{"compound": "tetragonal Ga₅Zr₁₁", "space_group": "I422", "method": "DFT (PBE)", "volume [Å³/atom]": 21}
{"compound": "hexagonal ScCuO₃", "space_group": "P6₃/mmc", "method": "r2SCAN+rVV10", "volume [Å³/atom]": 11}
{"compound": "tetragonal Hg₂PbF₆", "space_group": "I4/mmm", "method": "DFT (r2SCAN)", "volume [Å³/atom]": 15}
{"compound": "ThAuSn", "space_group": "P63mc", "method": "DFT (r2SCAN)", "volume [Å³/atom]": 25}
{"compound": "triclinic K₄Ge₂SiTe₆", "space_group": "P1", "method": "DFT (PBEsol)", "volume [Å³/atom]": 34}
{"compound": "rhombohedral La₂CBr", "space_group": "R3̄m", "method": "DFT (r2SCAN)", "volume [Å³/atom]": 25}
{"compound": "Zn2GaSbN4", "space_group": "Pc", "method": "DFT (r2SCAN)", "volume [Å³/atom]": 12}
{"compound": "hexagonal OsZrP", "space_group": "P6̄2m", "method": "DFT (PBEsol)", "volume [Å³/atom]": 15}
{"compound": "orthorhombic YGeH", "space_group": "Cmcm", "method": "DFT (r2SCAN)", "volume [Å³/atom]": 16}
{"compound": "AgAlTe2", "space_group": "Pmc21", "method": "DFT (PBE)", "volume [Å³/atom]": 31, "experimental value": "AgAlTe2 (I-42d): volume = 29.31 Å³/atom (diffraction)"}
{"compound": "orthorhombic PtZrP", "space_group": "Pnma", "method": "DFT (PBEsol)", "volume [Å³/atom]": 16}
{"compound": "cubic NaAsF₆ (sodium hexafluoroarsenate(V))", "space_group": "Fm3̄m", "method": "DFT (r2SCAN)", "volume [Å³/atom]": 16}
{"compound": "corderoite (Hg3S2Cl2)", "space_group": "I213", "method": "hybrid DFT (HSE06)", "volume [Å³/atom]": 27, "experimental value": "volume = 25.52 Å³/atom (diffraction)"}
{"compound": "Li2ReRu2Rh3", "space_group": "P3m1", "method": "DFT (r2SCAN)", "volume [Å³/atom]": 14}
{"compound": "orthorhombic SnBa₃KSb", "space_group": "Pmc2₁", "method": "r2SCAN+rVV10", "volume [Å³/atom]": 43}
{"compound": "orthorhombic BiCsCl₂F₂", "space_group": "Cmcm", "method": "r2SCAN+rVV10", "volume [Å³/atom]": 26}